Calculated properties

- B2 RhIn, under uniaxial strain of +1.5% in the [111] direction: r2SCAN+rVV10 atomic volume 16.5 Å³/atom; vs observed: unstrained RhIn (Pm-3m): volume = 16.32 Å³/atom (diffraction)
- CaRh3Si2 [P6/mmm]: DFT-HSE06 atomic volume 16.0 Å³/atom
- SbS [No. 164], biaxially strained by +1% in the (0001) plane: r2SCAN+D3(BJ) atomic volume 25.7 Å³/atom
- Mg2PbHg4Se7 [No. 160], 4 GPa: DFT-HSE06 atomic volume 27.8 Å³/atom
- AgC2N3 [No. 63], under uniaxial strain of -1% in the [001] direction: DFT-PBEsol atomic volume 14.6 Å³/atom; vs observed: unstrained AgC2N3 (Pnma): volume = 14.53 Å³/atom (diffraction)
- Mg2PN3 [No. 36], biaxially strained by -1.2% in the (100) plane: MACE-MPA-0 (machine-learned potential) atomic volume 10.9 Å³/atom; vs observed: unstrained Mg2PN3 (Cmc21): volume = 10.87 Å³/atom (diffraction)
- Pd2BiTe [P-6m2], -2.4% uniaxial strain along [1-100]: MACE-MPA-0 (machine-learned potential) atomic volume 22.6 Å³/atom
- MgCd2O3 [P3m1]: DFT-r2SCAN atomic volume 14.8 Å³/atom
- Sn2GeSi5 [No. 35]: GFN1-xTB (tight binding) atomic volume 23.6 Å³/atom
- SrCoInO6 [P-31c]: DFT-r2SCAN atomic volume 14.0 Å³/atom
- CsRbPtH4 [No. 119]: DFT-r2SCAN atomic volume 22.7 Å³/atom
- LaAu6Si2 [No. 123]: DFT-HSE06 atomic volume 18.6 Å³/atom
- BeCd2Se2Te [No. 156]: DFT-PBEsol atomic volume 26.1 Å³/atom
- Ni2AgCuSn4 [No. 164]: DFT-PBEsol atomic volume 18.4 Å³/atom
- SbF4 [No. 1]: r2SCAN+D3(BJ) atomic volume 14.5 Å³/atom; vs observed: SbF4 (P21/c): volume = 15.59 Å³/atom (diffraction)
- AgIn3 [No. 59]: PET-OMAD-S (machine-learned potential) (remark: doubtful: it relaxed to a cell whose proportions differ from the given one's by over 8%) atomic volume 22.7 Å³/atom